PbGe in No. 186, on the lattice of SnGe by PBEsol → density of states within about 0.2 eV of the Fermi energy 0.133 states/eV per atom
Fe2CoMn in No. 160, -1.5% biaxial strain in the (0001) plane, other dimensions held by MEAM (force field) → strain-induced change in total energy 6.862 meV/atom, half-trace of the in-plane stress tensor (compression negative) -6.532 GPa
SnS2 in No. 122 by r²SCAN+D3(BJ) → density 3.736 g/cm3, average nearest-neighbor distance 2.405 Å, cell parameter a 5.622 Å, cell parameter along the c axis 10.28 Å, minimum Sn–neighbor distance d_min 2.405 Å [measured: SnS2 (P-3m1): density 4.6 g/cm³ (specific gravity relative to water)]
MgZn2O3 in No. 164, at 3 GPa by rigid-ion Morse (force field) → mean atomic volume 9.1 Å^3/atom
InGa5P3As3 in No. 8, -1.5% biaxial strain in the (001) plane by PET-OMat-S (machine-learned potential) → strain-induced change in total energy 4.088 meV/atom, half-trace of the in-plane stress tensor (compression negative) -1.932 GPa
Y2GeSiO7 in No. 8, -0.75% biaxial strain in the (010) plane by PBE → calculated min. direct gap 4.433 eV
YScGaN3 in Cm by PBEsol → orientationally averaged effective hole mass (harmonic average) 0.389 mₑ
ordered ZnS0.25Se0.5Te0.25 in No. 156, +2.4% biaxial strain in the (0001) plane by PBE → mean atomic volume 25.0 Å^3/atom
SrHfMn2Ga10 in No. 47, -1.2% biaxial strain in the (001) plane by LDA → d_max from Mn to its first coordination shell 2.465 Å, strain along the (001) plane normal 0.669 %
ordered InP0.5Sb0.5 in No. 160, -0.75% uniaxial strain along [0001] by CHGNet 0.3.0 (machine-learned potential) → strain-induced change in total energy 0.040 meV/atom, uniaxial stress σ (positive in tension) -0.057 GPa
Cd2ZnF6 in No. 164 by LDA (VWN) → effective mass of electrons 0.37 mₑ
Al3Ag in No. 221, on the lattice of Pt3Ag by PBEsol → average nearest-neighbor distance 2.785 Å, average distance from the Al site to its 12 nearest neighbors 2.785 Å
Sb2Se3 in No. 62 by LDA → mean atomic volume 26.1 Å^3/atom [measured: volume 27.09 Å³/atom (diffraction)]
ordered Si1.5Ge1.5N4 in No. 9, +3.6% shear strain between [001] and [010] by PBEsol → strain-induced change in total energy 4.892 meV/atom, stress in shear 3.815 GPa
PbCdSeTe in No. 160, -1.6% uniaxial strain along [0001] by PBEsol (remark: without LO-TO splitting) → ω_max(Γ) 132 cm⁻¹
BiAl3O6 in No. 146 by PBE0 → calculated bandgap 4.57 eV